Au2Sn3Pb (space group Pn-3m) | DFT-r2SCAN | atomic volume: 26 A^3/atom
Cd3HgTe4 (space group R3m) | DFT-HSE06 | atomic volume: 35 A^3/atom
TiTaPt2AlCu3 (space group Pmm2, No. 25), -2% (001) biaxial strain | MACE-MPA-0 (machine-learned potential) | atomic volume: 14 A^3/atom
Ir3Pt2Al5 (space group P4/mmm, No. 123) | MACE-MPA-0 (machine-learned potential) | atomic volume: 14 A^3/atom
TiRuNi3Al3 (space group Amm2) | DFT-r2SCAN | atomic volume: 13 A^3/atom
Mg2CuAu3Zn10 (space group Cm, No. 8) | PET-OMat-S (machine-learned potential) | atomic volume: 16 A^3/atom
BaAl2Ga2O7 (space group P6_3/m, No. 176), at 1.5 gigapascals | r2SCAN+rVV10+SOC | atomic volume: 12 A^3/atom
AgAlSiO4 (space group I-4, No. 82) | DFT-r2SCAN | atomic volume: 14 A^3/atom
NaSbV4O12 (space group P-1, No. 2), +3% (001) biaxial strain | DFT-PBEsol | atomic volume: 15 A^3/atom
Ge10Sn3SiC2 (space group Cm, No. 8) | DFT-PBEsol | atomic volume: 21 A^3/atom
Ta2PtAl3 (space group R-3m) | DFT-HSE06 | atomic volume: 15 A^3/atom
L12 Pt3In | DFT-r2SCAN | atomic volume: 16 A^3/atom [experiment: volume 15.86 Å³/atom (diffraction)]
InSb4S7 (space group P-3m1, No. 164) | optPBE-vdW | atomic volume: 25 A^3/atom
C2H8MgN2O4S2 (space group P2_1/c, No. 14) | HSE06+D3 | atomic volume: 12 A^3/atom [experiment: volume 12.83 Å³/atom (diffraction)]
HgSe2 (space group Fm-3m, No. 225) | OFR2 | atomic volume: 25 A^3/atom
Zr2Ti4GeAs2 (space group Amm2, No. 38), +3% (001) biaxial strain | DFT-r2SCAN | atomic volume: 18 A^3/atom